DFT results

Crystal & Symmetry & System & Theory & Result & experiment \\
\hline
calcium fluoride & No. 225 & - & r2SCAN0+D4 & computed maximum bandgap in the neighbourhood of the Fermi energy 10.67 eV; computed energy separation between the highest filled and lowest empty states 10.67 eV & band gap = 11.8 eV (indirect) \\
IrCuAl4 & No. 97 & - & DFT (PBE) & density of states N(E) averaged over approximately EF ± 0.2 eV 0.386 states/eV per atom & - \\
Ni3In2Bi2 & No. 12 & (110) surface plane, 11.9 Å slab & DFT (PBEsol) & workfunction 4.0 eV & - \\
moganite (silica) & No. 15 & (001) surface plane, 10.3 Å slab & r2SCAN meta-GGA & computed smallest valence-to-conduction band gap at the same k-point 2.589 eV & bulk SiO2 (P42/mnm): optical gap = 8.75 eV (single crystal, 290 K, optical absorption threshold) \\